Benchmark for Cs-I

### Volume
| source | value | notes |
|---|---|---|
| optB86b-vdW | 105 Å³/atom | calculated |
| HSE06+D3 | 110 Å³/atom | calculated |
| LDA | 95.56 Å³/atom | calculated |
| PBE+D3 | 109.8 Å³/atom | calculated |
| PBEsol | 108.4 Å³/atom | calculated |
| r²SCAN+SOC | 122.9 Å³/atom | calculated |
| PBE | 116.7 Å³/atom | calculated |
| PBE0 | 122.1 Å³/atom | calculated |
| vdW-DF3-opt2 | 104.5 Å³/atom | calculated |
| HSE06 | 121.1 Å³/atom | calculated |
| HSEsol | 115 Å³/atom | calculated |
| vdW-DF2 | 85.12 Å³/atom | calculated |
| r2SCAN | 123.1 Å³/atom | calculated |
| PBE+SOC | 82.97 Å³/atom | calculated |
| measured | 111.66 Å³/atom | 78 K, diffraction |
| measured | 110.45 Å³/atom | 5 K, diffraction |

### C11
| source | value | notes |
|---|---|---|
| PBE+D3(BJ) | 2.53 GPa | calculated |
| MACE-MPA-0 (machine-learned potential) | 31.29 GPa | calculated |
| HSE06+D3 | 2.7 GPa | calculated |
| r²SCAN+D3 | 2.3 GPa | calculated |
| PBEsol | 2.35 GPa | calculated |
| PW91 | 2.18 GPa | calculated |
| r²SCAN+D4 | 2.2 GPa | calculated |
| r2SCAN | 2.17 GPa | calculated |
| PET-OMAD-S (machine-learned potential) | -9.24 GPa | calculated |
| vdW-DF | 8.1 GPa | calculated |
| LDA | 2.86 GPa | calculated |
| PET-MAD-S 1.6 (machine-learned potential) | 4.62 GPa | calculated |
| PBE | 2.19 GPa | calculated |
| r²SCAN+rVV10 | 2.4 GPa | calculated |
| measured | 2.47 GPa | bcc, single crystal, 78 K |
| measured | 2.45 GPa | 0 K |
| measured | 2.6 GPa | bcc, C' extrapolated to 4.2 K from 63-78 K data |

### Bulk modulus
| source | value | notes |
|---|---|---|
| HSE06+D3 | 2.3 GPa | calculated |
| r2SCAN | 1.82 GPa | calculated |
| PBEsol | 2.07 GPa | calculated |
| PBE+D4 | 2.19 GPa | calculated |
| vdW-DF | 7.06 GPa | calculated |
| LDA | 2.51 GPa | calculated |
| r²SCAN, Reuss's bound at 300 K | 1.52 GPa | calculated |
| revPBE | 1.64 GPa | calculated |
| r²SCAN+rVV10 | 1.99 GPa | calculated |
| r²SCAN+D3 | 1.92 GPa | calculated |
| r²SCAN+D3(BJ)+SOC | 1.94 GPa | calculated |
| PBE | 1.98 GPa | calculated |
| rev-vdW-DF2 | 3.19 GPa | calculated |
| optB88-vdW | 3 GPa | calculated |
| measured | 2.1 GPa | corrected to 0 K and for zero-point phonon effects |

### Longitudinal speed of sound
| source | value | notes |
|---|---|---|
| r2SCAN | 1.24 km/s | calculated |
| PET-MAD-S 1.6 (machine-learned potential) | 1.338 km/s | calculated |
| measured | 1090 m/s, or 1.09 km/s | bcc, 293 K |
| measured | 1080 m/s, or 1.08 km/s | bcc, 298 K |

### Poisson's ratio
| source | value | notes |
|---|---|---|
| PBE | 0.357 | calculated |
| optB88-vdW | 0.383 | calculated |
| r²SCAN+rVV10 | 0.336 | calculated |
| r2SCAN | 0.34 | calculated |
| HSE06+D3 | 0.334 | calculated |
| r²SCAN+D3 | 0.336 | calculated |
| PBEsol | 0.349 | calculated |
| PET-MAD-S 1.6 (machine-learned potential) | 0.229 | calculated |
| vdW-DF | 0.351 | calculated |
| MACE-MPA-0 (machine-learned potential) | 0.476 | calculated |
| PBE+D3(BJ) | 0.343 | calculated |
| r²SCAN+D4 | 0.336 | calculated |
| PW91 | 0.359 | calculated |
| LDA | 0.332 | calculated |
| measured | 0.295 | bcc, 298 K |
| measured | 0.3 | bcc |

### C44
| source | value | notes |
|---|---|---|
| vdW-DF | 4.66 GPa | calculated |
| PET-OMat-S (machine-learned potential) | -5.41 GPa | calculated |
| PBEsol | 1.46 GPa | calculated |
| r2SCAN | 1.21 GPa | calculated |
| r²SCAN+D4 | 1.3 GPa | calculated |
| r²SCAN+D3 | 1.3 GPa | calculated |
| LDA | 1.93 GPa | calculated |
| PET-MAD-S 1.6 (machine-learned potential) | 0.78 GPa | calculated |
| HSE06+D3 | 1.7 GPa | calculated |
| PBE | 1.41 GPa | calculated |
| optB88-vdW | 1.83 GPa | calculated |
| r²SCAN+rVV10 | 1.3 GPa | calculated |
| PW91 | 1.41 GPa | calculated |
| PBE+D3(BJ) | 1.61 GPa | calculated |
| measured | 1.48 GPa | bcc, single crystal, 78 K |
| measured | 1.44 GPa | bcc, single crystal, 280 K |
| measured | 1.5 GPa | bcc, 298 K |

### Cohesive energy
| source | value | notes |
|---|---|---|
| r2SCAN | 0.68 eV/atom | calculated |
| r²SCAN+rVV10 | 0.78 eV/atom | calculated |
| measured | 76.5 kJ/mol, or 0.793 eV per atom | atomization energy |
| measured | 0.804 eV per atom | bcc |
| measured | 78.2 kJ/mol, or 0.81 eV per atom | heat of atomisation |

### Band gap
| source | value | notes |
|---|---|---|
| vdW-DF | 0.00 eV | calculated |
| WC | 0.00 eV | calculated |
| PBEsol | 0.00 eV | calculated |
| LDA | 0.00 eV | calculated |
| r²SCAN+rVV10 | 0.00 eV | calculated |
| PBE+D4 | 0.00 eV | calculated |
| revPBE | 0.00 eV | calculated |
| PBE+D3(BJ) | 0.00 eV | calculated |
| r2SCAN | 0.00 eV | calculated |
| PBE | 0.00 eV | calculated |
| optB88-vdW | 0.00 eV | calculated |
| r²SCAN+SOC | 0.00 eV | calculated |
| MS2 | 0.00 eV | calculated |
| r²SCAN+D3(BJ)+SOC | 0.00 eV | calculated |
| measured | 0 eV | bcc, a metal, no gap |

### Debye temperature
| source | value | notes |
|---|---|---|
| PET-MAD-S 1.6 (machine-learned potential) | 53.4 K | calculated |
| r2SCAN | 41 K | calculated |
| measured | 38 K | calorimetric, low-temperature limit |
| measured | 40 K | low temperature |
| measured | 39.5 K | bcc |
| measured | 40.5 K | compiled low-temperature limit |